Computed values

With DD-r2SCANH+SOC, we obtain for Sn2S5 (C2/m) a calculated Eg (direct) of 1.855 eV. With DD-r2SCANH, we obtain for Na2TaBiO6 (R3) (-1.6% biaxial strain in the (0001) plane) a calculated Eg (direct) of 3.800 eV. Calculations on rhombohedral KNbO3 (R3m) (+2% biaxial strain in the (11-20) plane) with hybrid DFT (HSE06) yield a calculated Eg (direct) of 4.714 eV. With DFT (r2SCAN), we obtain for orthorhombic Ba2La2AgAuSe2Te4 (Amm2) a calculated Eg (direct) of 1.553 eV. With MN12-SX, we obtain for germanane (germanium monohydride) (P-3m1) a calculated Eg (direct) of 0.640 eV. Calculations on Al4As3Sb (P-4m2) with DFT-LDA yield a calculated Eg (direct) of 0.920 eV. Calculations on trigonal Lu2O2Te (P-3m1) with DD-RSH-CAM+SOC yield a calculated Eg (direct) of 1.129 eV. With PBEsol+D3(BJ), we obtain for rhombohedral Ba2SrH3O3Br3 (R3) (uniaxial ε_[11-20] = +2%, ε⊥ = 0) a calculated Eg (direct) of 3.961 eV. As measured, unstrained Ga2SeTe2 (defect zincblende with ordered vacancy planes, F-43m) has a band gap of 1.22 eV (optical transmission and reflectance). With evGW0@r2SCAN, we obtain for monoclinic Ga2SeTe2 (Cc) (-0.5% (010) biaxial strain) a calculated Eg (direct) of 2.281 eV. With hybrid DFT (HSE06), we obtain for rhombohedral ScAgSeTe (R-3m) a calculated Eg (direct) of 2.119 eV. With DD-RSH-CAM, we obtain for hexagonal BaMgPH (P6_3mc) (-3% (0001) biaxial strain) a calculated Eg (direct) of 2.586 eV. With optB88-vdW, we obtain for orthorhombic Ag2CdTiS2Te2 (Fmm2) (remark: doubtful: the gap is so narrow that the bands may be crossed or inverted) a calculated Eg (direct) of 0.451 eV. Measurements on CdGeAs2 (I-42d) find a band gap of 0.54 eV (chalcopyrite). With hybrid DFT (HSE06), we obtain for chalcopyrite cadmium germanium arsenide (I-42d) a calculated Eg (direct) of 0.477 eV. Calculations on orthorhombic Li4CuNCl2 (Immm) with DD-PBE0 yield a calculated Eg (direct) of 3.269 eV. With hybrid DFT (HSE06), we obtain for rhombohedral NaH3N3C3O3Cl (R3m) a calculated Eg (direct) of 6.405 eV. With DFT (r2SCAN), we obtain for monoclinic Sr2TaNbF14 (Pm) (+0.75% (001) biaxial strain) a calculated Eg (direct) of 5.469 eV.